DFT results

Calculations on the (10-10) surface of HfZr2WC4 (P63mc) with r²SCAN yield a surface energy γ of 2.46 J/m². With r2SCAN+rVV10, we obtain for Zn$_2$BiLi$_3$O$_6$ (Fddd) a K$_0$ of 115 GPa. With r²SCAN, we obtain for the (001) face of BiRh$_2$Sb (P2$_1$/m) a r2SCAN molecular adsorption energy of H$_2$ of -0.20 eV. With BEEF-vdW, on RPBE's structures, we obtain for the (010) face of Hf$_3$S (Cmcm) an E$_{ads}$(H) from BEEF-vdW of -1.09 eV. With r2SCAN+rVV10, we obtain for titanium trisulfide (P2$_1$/m) a ΔH$_f$ of -1.17 eV per atom. Calculations on a vacancy on the tellurium sublattice in Al$_2$GeTe$_2$ (P-3m1) with the study of a defect (r2SCAN+rVV10, against HSE06's band edges) yield a defect formation enthalpy at mid-gap E$_F$ under the growth conditions most favourable to the defect of 2.17 eV. With r2SCAN+rVV10, we obtain for Pr$_2$CCl$_2$ (R-3m) a ΔH$_f$ of -1.66 eV per atom. With r2SCAN+U, we obtain for orthorhombic neodymium nickel oxide (Nd2NiO4) (Immm, orthorhombic) a shear modulus of elasticity of 66 GPa and an elastic modulus (E) of 173 GPa. Calculations on RaMo6O12 (P1) with HSE yield a ΔH$_f$ of -2.00 eV per atom. With r²SCAN, we obtain for the (011) face of GaMgBO$_4$ (Imma) (remark: may be polar) a surface energy γ of 1.38 J/m². With r2SCAN+rVV10, we obtain for Cd$_4$S$_3$Br$_2$ (I-4m2) a calculated density of 4.72 g/cm^3 and a cohesive energy (E$_{coh}$) of 2.77 eV per atom. With r²SCAN, we obtain for the (110) face of Mo$_3$Al$_2$Sr$_3$O$_6$N$_6$ (Ia-3) a surface energy γ of 1.14 J/m². With HSE, we obtain for Si$_{31}$C$_{33}$ (P-43m) a net magnetic moment μ of 0.00 μB/atom. With r2SCAN+rVV10, we obtain for Ga$_2$Ba$_3$C$_{12}$ (P-6m2) a K$_0$ of 120 GPa. With r²SCAN, we obtain for the (010) surface of NaInTe (Cmcm) an ionization potential (IP) of 3.03 eV. With HSE, we obtain for Ca$_5$TlGe$_9$O$_{24}$ (P1) a calculated density of 5.21 g/cm^3. With HSE, we obtain for CoGe (Pnma) a calculated smallest direct gap of 1.23 eV and a calculated band gap in the presence of spin-orbit coupling of 1.15 eV. In experiments on CoGe (P213), the band gap is 0 eV (metallic, no gap). With r2SCAN, against HSE06's band edges, we obtain for tellurium incorporated on the iodine sublattice in Sr$_3$RbAsI$_4$ (P2$_1$/m) an acceptor transition level relative to the valence band maximum of 0.73 eV, a depth of the deepest CTL from the closest band edge of 0.73 eV, a defect-related photoluminescence (PL) peak energy of 1.29 eV and a classical barrier for nonradiative carrier capture of 0.75 eV. With r²SCAN, we obtain for the (100) face of Nb$_8$PbO$_{21}$ (P2/c) an ionization potential (IP) of 5.61 eV. Calculations on K3NbTeS3 (Pnma) with r2SCAN+rVV10 yield a shear modulus of elasticity of 8 GPa and an elastic modulus (E) of 20 GPa. Calculations on Pb$_2$Hf$_5$B$_8$ (R-3m) with r²SCAN yield a ΔH$_f$ of -0.83 eV per atom. With r²SCAN, we obtain for ScTi36Si17N18 (P-6m2) a net magnetic moment μ of 0.00 μB/atom. Calculations on silicon carbide (I4cm) with G0W0 from r2SCAN yield a calculated minimum direct gap minus fundamental gap from G0W0, excluding exciton binding of 0.40 eV. With HSE, we obtain for TiSn2O6 (Cmm2) a ΔH$_f$ of -2.17 eV per atom.